Within PET-OMat-S (machine-learned potential), AlB4N4P in R3m (+3.6% shear strain between [11-20] and [1-100]) (remark: without LO-TO splitting) is found to have a highest zone-center phonon frequency of 1147 cm⁻¹. Within PBEsol, CoNiCuSn2 in #156 (in the CoNiCuAl2 lattice) (remark: without LO-TO splitting) is found to have a highest zone-center phonon frequency of 371 cm⁻¹. W2Ru2CuAl3 in P4mm was studied in PBEsol (remark: without LO-TO splitting), where its highest zone-center phonon frequency equals 339 cm⁻¹. Within PBEsol, Li2YAlSeS3 in Pm (remark: without LO-TO splitting) is found to have a highest zone-center phonon frequency of 376 cm⁻¹. V3In in #223 (P = 6 GPa) was studied in PBEsol (remark: without LO-TO splitting), where its highest zone-center phonon frequency equals 265 cm⁻¹. PbGe2Si5 in #8 (in the Sn2PbSi5 lattice) was studied in PBEsol (remark: without LO-TO splitting), where its highest zone-center phonon frequency equals 425 cm⁻¹. BaGa2Se4 in I4/m was studied in MACE-MPA-0 (machine-learned potential) (remark: without LO-TO splitting), where its highest zone-center phonon frequency equals 270 cm⁻¹. Hf2MoSiC4 in #156 was studied in HSE06 (remark: without LO-TO splitting), where its highest zone-center phonon frequency equals 798 cm⁻¹. Nb7Au in #123 was studied in GFN1-xTB (tight binding) (remark: without LO-TO splitting), where its highest zone-center phonon frequency equals 197 cm⁻¹. CaF2-type FeSi2 (ε_biax = -0.5% in the (111) plane) was studied in PBEsol (remark: without LO-TO splitting), where its highest zone-center phonon frequency equals 331 cm⁻¹. ZnAg2SiS4 in #31 was studied in r²SCAN+D3(BJ) (remark: without LO-TO splitting), where its highest zone-center phonon frequency equals 536 cm⁻¹. In the lab, unstrained ZrGeO4 (I41/a) shows a highest zone-centre phonon of 802 cm⁻¹ (powder, Raman spectroscopy). Within HSE06, scheelite-type ZrGeO4 ((100) in-plane biaxial strain of +1.6%, no out-of-plane cell relaxation) (remark: without LO-TO splitting) is found to have a highest zone-center phonon frequency of 781 cm⁻¹. Within PET-OMat-S (machine-learned potential), BaCu2 in #191 (remark: without LO-TO splitting) is found to have a highest zone-center phonon frequency of 157 cm⁻¹. Within PBEsol, MgGa2GeO6 in R3 (on the lattice of MgGa2SnO6) (remark: without LO-TO splitting) is found to have a highest zone-center phonon frequency of 606 cm⁻¹. Within PBEsol, NiAl3 in #12 (remark: without LO-TO splitting) is found to have a highest zone-center phonon frequency of 396 cm⁻¹. Within PBEsol, Na2PbGeBr6 in #146 (P = 3 GPa) (remark: without LO-TO splitting) is found to have a highest zone-center phonon frequency of 201 cm⁻¹.